Computed values

With EAM (force field), we obtain for Heusler TiNi₂Al an average volume per atom of 13.9 Å3/atom. With HSE, we obtain for NpOs₂Si₂ (I4/mmm) a DOS near EF (about ±0.2 eV) of 0.355 states/eV per atom, a DOS spin polarization near EF of 4.74 % and a maximum site-projected spin moment of 3.679 μ_B. Calculations on RbAg2TlSe2 (C2/m) with mBEEF (remark: doubtful: it includes the strain energy of another functional's geometry) yield a configurational energy relative to the ordered P3̄m1 structure containing 25% unlike pairs of 6.802 meV per atom. With r2SCAN+D4, we obtain for carbon dioxide (CO₂) (Pnma) an average volume per atom of 13.7 Å3/atom. As measured, CO2 (Pa-3) has a volume of 14.82 Å³/atom (150 K, diffraction). With OFR2, we obtain for Ba₂Pt₄GeSb₃ (P4̄m2) a calculated energy gap of 0.00 eV. With r²SCAN, we obtain for Pt₇Sb (Fm3̄m) a calculated energy gap of 0.00 eV. With AM05, we obtain for Sc₂Ru₄GaIn (P4/mmm) (remark: doubtful: it includes the strain energy of another functional's geometry) a ΔEf of -0.31 eV atom⁻¹. Calculations on CoAuCuBi₃ (P3̄m1) (on the lattice of CoAuCuSn3) with SG4 yield a DOS near EF (about ±0.4 eV) of 0.530 states/eV per atom. With PET-OMat-S (machine-learned potential), we obtain for La3HfN2 (I4/mmm) a lowest optical phonon frequency at Γ (imaginary shown as negative) of 81.84 1/cm. Calculations on silver(III) oxide (Ag₂O₃) (Fdd2) (+1% biaxial strain in the (100) plane) with GGA-PBEsol yield an average volume per atom of 12.5 Å3/atom. When unstrained Ag2O3 (Fdd2) is measured, the volume is 12.36 Å³/atom (diffraction). With DFT-LDA, we obtain for hcp Sn (P63/mmc) an average volume per atom of 25.5 Å3/atom. In the lab, Sn (I41/amd) shows a volume of 27.06 Å³/atom (298 K, diffraction). With r²SCAN, we obtain for Li₂AuTaSe₂S₂ (Fmm2) a ΔEf of -0.94 eV atom⁻¹.